HSE run on HfPd2In (P4/mmm, no. 123) finished: elastic Debye temperature = 238.4 K [observed: HfPd2In (Heusler, Fm-3m): Debye temperature = 243 K (ceramic, calorimetric, specific heat)]
r²SCAN run on YNiIn (C2/m, no. 12) finished: elastic Debye temperature = 274.7 K
HSE run on Nb2ZrTaW4Si4 (Amm2, no. 38) finished: elastic Debye temperature = 414.1 K
r²SCAN run on Zr3Bi2P (Cmcm, no. 63) finished: elastic Debye temperature = 316.5 K